Simulation summary

r²SCAN50 predicts that ordered In0.2Ga0.8P0.6Sb0.4 in R3m (+3% (0001) biaxial strain) has an average volume per atom of 25.1 Å³/atom.
DFT (r2SCAN) predicts that Mg2CuGaSe4 in I-42m ([110] axis strained uniaxially by +1.6%) has an average volume per atom of 24.2 Å³/atom.
DFT (r2SCAN) gives NbP2 (niobium diphosphide) in C2/m an average volume per atom of 16.1 Å³/atom.
DFT-PBEsol gives KAgC2 in P4/mmm an average volume per atom of 23.5 Å³/atom.
DFT (r2SCAN) gives ordered CaHf0.5Ti0.5Sb2 in P2/m an average volume per atom of 27.2 Å³/atom.
PET-MAD-S 1.6 (machine-learned potential) gives Al2B3N5 in R3m an average volume per atom of 7.7 Å³/atom.
DFT-PBEsol predicts that YMn2Zn in R3m has an average volume per atom of 16.6 Å³/atom.
EAM (force field) predicts that ZrNi6Al in P4/mmm has an average volume per atom of 12.5 Å³/atom.
DFT-PBEsol predicts that hexagonal gadolinium oxide in P-3m1 (-3.6% (10-10) biaxial strain) has an average volume per atom of 13.5 Å³/atom. When unstrained Gd2O3 (Ia-3) is measured, the volume is 15.70 Å³/atom (diffraction).
MACE-MPA-0 (machine-learned potential) predicts that ordered BaSe0.75Te0.25 in Pmmm has an average volume per atom of 38.9 Å³/atom.
DFT-PBEsol predicts that ordered Sc0.25Ga0.25Al0.5N in Cmmm (+2% (100) biaxial strain) has an average volume per atom of 9.7 Å³/atom.
hybrid DFT (HSE06) predicts that Mg2PdH4 in I4/mmm has an average volume per atom of 9.2 Å³/atom.